Simulation summary

crystal; symmetry; system; method; remark; result; observed
TaScO4; #30; Ti replacing Ta, under the most favorable growth conditions for the defect; r2SCAN with HSE06 band edges; -; formation energy for E_F in the middle of the band gap 0.17 eV; -
AlLa2Si; #11; -; r2SCAN meta-GGA; -; "partial DOS of La 5d states at E_F per eV and La atom 0.60; partial DOS of La 4f states at E_F per eV and La atom 0.046; partial DOS of Al 3p states at E_F per eV and Al atom 0.14; partial DOS of Si 3p states at E_F per eV and Si atom 0.11"; -
rhombohedral AlLaO3; -; H in an interstitial position neighboring Ca replacing La; HSE06 hybrid DFT; -; "metastable (2-/-) defect level above the top of the valence band 3.51 eV; metastable (2-/-) defect level below the bottom of the conduction band 1.96 eV"; -
Zr2BrCl3; P-6m2; -; r2SCAN+rVV10 shifted to the HSE06 gap; -; 589 nm absorption coefficient due to k-conserving transitions 19 per μm; -
CaMoO3; P21/c; -; r2SCAN+U; -; V/N 12.0 Å³ per atom; CaMoO3 (Pnma): volume 11.84 Å³/atom (diffraction)
tetragonal TiZn2O4; -; Nb replacing Ti, under the most favorable growth conditions for the defect; r2SCAN with HSE06 band edges; further charges may be stable; formation energy for E_F in the middle of the band gap -0.79 eV; -
In2GeSe; #122; -; r2SCAN+rVV10; -; "In RMS displacement per axis at 298 K 0.125 Å; Ge RMS displacement per axis at 298 K 0.119 Å; Se RMS displacement per axis at 298 K 0.111 Å"; -
BaNb2O11P2; #167; conduction electrons; r2SCAN with spin–orbit coupling; -; "Seebeck coefficient at 600 K and a carrier concentration of 1e+18 cm⁻³ -810 μV/K; Seebeck coefficient at 600 K and a carrier concentration of 1e+19 cm⁻³ -611 μV/K; Seebeck coefficient at 600 K and a carrier concentration of 1e+20 cm⁻³ -413 μV/K; Seebeck coefficient at 600 K and a carrier concentration of 1e+21 cm⁻³ -214 μV/K"; -
SnCaF6; #225; Sb replacing Sn, under the most favorable growth conditions for the defect; r2SCAN with HSE06 band edges; -; formation energy in the 0 charge state with the Fermi level at the valence band maximum 1.30 eV; -
In2CuAsS2; #119; -; GW (G0W0 from HSE06); -; theoretical minimum direct energy gap 0.77 eV; -
AuBa2F6; #64; -; r2SCAN meta-GGA; -; "principal component of the electric field gradient at the gold site 5.84 ×10²¹ V/m²; η_Q(Au) 0.57"; -
Yb3Ge5 on InGaAs2(110); -; -; r2SCAN meta-GGA; -; interfacial energy σ -0.01 J/m^2; -
NiFeTi2Sb2; #160; -; HSE06 with spin–orbit coupling; -; "undoped electrical conductivity over relaxation time along the a axis at 900 K 0.0023 ×10¹⁸ per Ω m s; c-axis electrical conductivity per relaxation time σ/τ of the undoped material at 900 K 0.0031 ×10¹⁸ per Ω m s"; -
RuFeVTi; #99; -; r2SCAN with spin–orbit coupling; -; "magnetocrystalline anisotropy K -0.050 MJ/m³; magnetic anisotropy energy (MAE) -0.0083 meV per magnetic atom"; -
W2ZrO8; #198; Nb replacing Zr, under the most favorable growth conditions for the defect; r2SCAN with HSE06 band edges; -; "formation energy in the +1 charge state with the Fermi level at the valence band maximum -2.96 eV; formation energy in the 0 charge state with the Fermi level at the valence band maximum 0.93 eV; formation energy in the -1 charge state with the Fermi level at the valence band maximum 5.53 eV; formation energy in the -2 charge state with the Fermi level at the valence band maximum 10.64 eV"; -
PtMn2Ba3O9; #166; -; r2SCAN meta-GGA; -; "mean-field ordering temperature 254 K; Curie–Weiss temperature -275 K"; -
RbGeIO6; #149; -; r2SCAN meta-GGA; -; "root mean square atomic displacement (O, ∥ c, 298 K) 0.104 Å; rms displacement of O perpendicular to c at 298 K 0.086 Å"; -
BiFr3F7; #8; -; HSE06 hybrid DFT; -; "theoretical minimum direct energy gap 1.47 eV; theoretical band gap including spin-orbit coupling 1.31 eV"; -
GeSi; #187; -; r2SCAN meta-GGA; -; "max. EO coefficient r_ij 0.02 pm/V; maximum n³r 1.01 pm/V; highest n³r normalized by the relative permittivity in the field direction 0.08 pm/V"; -
AuNbTi2; #123; 197Au Mössbauer effect; r2SCAN meta-GGA; -; "Au quadrupole splitting 2.56 mm/s; principal component of the electric field gradient at the gold site 24.2 ×10²¹ V/m²; η_Q(Au) 0.00"; -
CrBeKS3; #63; -; r2SCAN with spin–orbit coupling; -; "m_orb(Cr) for M ∥ a -0.018 μ_B; Cr orbital magnetic moment (spin quantization axis along b) -0.016 μ_B"; -
Sn2Ni4MnCr; #166; -; r2SCAN with spin–orbit coupling; -; magnetic anisotropy field H_K 0.15 T; -
FeCaPoO6; #163; -; r2SCAN+U shifted to the HSE06 gap; -; photon energy hν at the 10 per micron onset of direct absorption 2.28 eV; -
MgCrO4; Cmcm; Cr on Mg's site, in equilibrium with the phases into which the crystal would decompose; r2SCAN with HSE06 band edges; -; formation energy for E_F in the middle of the band gap 0.36 eV; -